Calculated properties

With SevenNet-0 (machine-learned potential), we obtain for Cl2 Cu1 Li1 (space group #166) a lowest zone-center optical phonon frequency (negative if imaginary) of 20.05 1/cm. Measurements on unstrained Co (P63/mmc) find a volume of 11.08 Å³/atom (diffraction). With EAM (force field), we obtain for hcp Co (space group P63/mmc) (+1.2% biaxial strain in the (0001) plane) a volume of 11 Å³ per atom. With PET-OMAD-S (machine-learned potential), we obtain for Ba2 Ca1 Hf3 O9 (space group #38) (+2.4% axial strain in the [100] direction) a strain-induced change in total energy of 6.771 meV/atom and a uniaxial stress (tension positive) of 6.277 GPa. Calculations on ordered Sn$_{0.625}$Si$_{0.375}$ (space group #215) with LDA yield a bulk modulus B of 60 GPa. With PBE+D3(BJ), we obtain for In2 S6 Zn3 (space group #156) a formation enthalpy of -0.7 eV/atom. With GW (G0W0@PBE), we obtain for ordered AlAs$_{0.5}$Sb$_{0.5}$ (space group #156) (-3% (0001) biaxial strain, out-of-plane dimension fixed) a computed E$_{g}$ of 1.1 eV. Calculations on Co4 Fe2 Mn1 Ni5 (space group #47) (ε = +3.6% along [001], all other strain components zero) with r2SCAN+rVV10 yield a computed E$_{g}$ of 0.0 eV. Calculations on Ag1 Co3 Cu1 In1 (space group #187) (under 2.5 GPa) with WC yield an average DOS within approximately ±0.2 eV of the Fermi level of 1.368 states/eV per atom, a near-E$_{F}$ spin polarization of -70.40 % and a maximum spin magnetic moment on a single atom of 1.577 μ_B. With PW91, we obtain for N5 Nb1 Ti1 W3 (space group #156) a volume of 10 Å³ per atom. With Tersoff (force field), we obtain for SiGe (space group P-3m1) a bulk modulus B of 86 GPa. With PBE+U, we obtain for Li4AuNiO5 (space group Cmcm) a formation enthalpy of -1.5 eV/atom. Calculations on As2 Pd1 (space group #15) with PET-OMat-S (machine-learned potential) yield a bulk modulus B of 75 GPa.